First-principles data

formula & space group & case & method & remark & result & experiment \\
\hline
alpha-rhombohedral boron & - & +3.6% shear strain between [1-100] and [0001] & DFT (PBEsol) & - & theoretical direct band gap 1.670 eV & B (amorphous): smallest direct gap = 2.08 eV (298 K, onset of direct absorption, tentative assignment, 0.37 um film, optical absorption) \\
orthorhombic Ta2W3CN4 & Amm2 & - & DFT (PBEsol) & - & volume 10.3 Å³ per atom & - \\
monoclinic CdZn2SSe2 & Cm & - & Stillinger-Weber (force field) & - & volume 23.4 Å³ per atom & - \\
rhombohedral Ge2ZrSnO6 & R3m & +1% biaxial strain in the (10-10) plane & DFT (PBEsol) & - & c 14.75 Å; theoretical density 5.345 g/cm^3; mean NN distance 2.003 Å; shortest bond length from O to its first coordination sphere 1.996 Å; largest O–ligand distance in the first coordination shell 2.204 Å; (10-10) out-of-plane strain -0.879 % & - \\
trigonal TiMoN2 & P3m1 & - & PET-OMat-S (machine-learned potential) & - & VRH shear modulus G 182.9 GPa; Young's modulus E in the Hill approximation 455.0 GPa; C11 510.8 GPa; C12 157.7 GPa; C13 176.1 GPa; C33 637.6 GPa & - \\
InCr2SbO8 & C2/c & - & PBE+U & - & magnetization M 0.33 Bohr magnetons per atom & - \\
Sn3PbS2Se2 & - & sheet, -1.5% biaxial strain in its plane & PBE0@PBE & doubtful & ionization potential (IP) 4.86 eV & - \\
orthorhombic HfMnZn & Ama2 & on the lattice of TaMnZn & DFT (PBEsol) & - & density of states within about 0.4 eV of the Fermi energy 0.850 states/eV per atom & - \\
hcp Rh & P63/mmc & - & WC & - & density of states within about 0.2 eV of the Fermi energy 1.651 states/eV per atom & - \\
tetragonal ScMn2AlAs & I4mm & spins alternating (110) planes & DFT (PBEsol) & - & density of states within about 0.4 eV of the Fermi energy 0.926 states/eV per atom; maximum site-projected spin moment 2.103 μB; E − EFM (FM-initialized reference) 119.2 meV per Mn atom & - \\
monoclinic ordered MoS0.75Te1.25 & Cm & -3.6% uniaxial strain along [010] & optB88-vdW & - & me* 0.67 m_0 & - \\
3R-molybdenum diselenide & - & +0.5% biaxial strain in the (0001) plane & DFT-LDA & - & total energy per atom referenced to zero strain 0.677 meV per atom; average in-plane stress (tensile positive) 1.103 GPa & - \\
Ta2O5 & Cmmm & -2% uniaxial strain along [010] & DFT (PBE) & - & volume 14.0 Å³ per atom & unstrained Ta2O5 (Pmmm): volume = 12.73 Å³/atom (diffraction) \\
ordered Hf0.5Ti0.5S2 & - & sheet, +2% biaxial strain in its plane & DFT (PBE) & - & conduction band minimum below the vacuum level 5.65 eV & - \\
rhombohedral ordered Hf0.5Zr0.5O2 & R-3m & - & PBE0@PBE & - & theoretical E_gap 6.23 eV & - \\
RbNaLi2O2 & Pmn21 & - & PBE0@PBE & - & theoretical direct band gap 3.829 eV & - \\
orthorhombic ScTaO4 (scandium tantalate) & Cmmm & - & DFT (PBE) & - & directionally averaged hole effective mass (harmonic mean) 2.114 m_0 & - \\
Au2Ag7Sn3 & Amm2 & - & r2SCAN meta-GGA & - & a 9.561 Å; b 3.058 Å; c 16.03 Å; theoretical density 10.67 g/cm^3; mean NN distance 2.913 Å; shortest bond length from Sn to its first coordination sphere 3.049 Å & - \\
tetragonal ThIr2Si2 & P4/nmm & -1.5% biaxial strain in the (001) plane & r2SCAN meta-GGA & - & volume 17.1 Å³ per atom & - \\
cubic Co2FeCd & Fm-3m & on the lattice of Co2FeAl & revPBE & - & theoretical E_gap 0.00 eV & - \\
B2 MnRh & - & - & r2SCAN+rVV10 & - & incompressibility 192 GPa & - \\
rhombohedral SrCaNCl & R3m & +3.6% biaxial strain in the (0001) plane, other dimensions held & HSE06@PBE & - & theoretical E_gap 3.04 eV & - \\
trigonal ordered Ge0.25Si0.75O2 & P3 & +2.4% biaxial strain in the (0001) plane & DFT (PBEsol) & - & (0001) out-of-plane strain -0.552 % & - \\
antiperovskite Ca3PbO & - & +1% uniaxial strain along [110] & MACE-MPA-0 (machine-learned potential) & - & lowest optical phonon frequency at Γ (imaginary shown as negative) 80.23 1/cm & - \\
greenockite (cadmium sulfide) & - & - & DFT (PBE) & doubtful & static k value 10.0 & static permittivity = 9.53 (300 K, for longitudinal acoustic mode) \\
trigonal Sb6TeSe5 & P3m1 & - & optB88-vdW & - & lowest optical phonon frequency at Γ (imaginary shown as negative) 18.69 1/cm & - \\
Mg2In2O5 & P63/mmc & -1% biaxial strain in the (11-20) plane & r2SCAN meta-GGA & - & (11-20) out-of-plane strain 1.080 % & - \\
antiperovskite Ca3AuN & - & - & HSEsol & - & theoretical E_gap 0.00 eV & - \\
LuCrO3 & Pnma & - & DFT (PBEsol) & not the ground state; doubtful & shortest bond length from Lu to its first coordination sphere 2.167 Å & - \\
tetragonal Fe4RhCo3 & P4/mmm & at 9 GPa & DFT (PBEsol) & - & volume 11.1 Å³ per atom & - \\
Ti3N2O3 & Cm & - & r2SCAN meta-GGA & - & me* 0.95 m_0 & - \\
SnI2 (tin(II) iodide) & - & sheet & HSE06@PBE & - & ionization potential (IP) 6.15 eV & - \\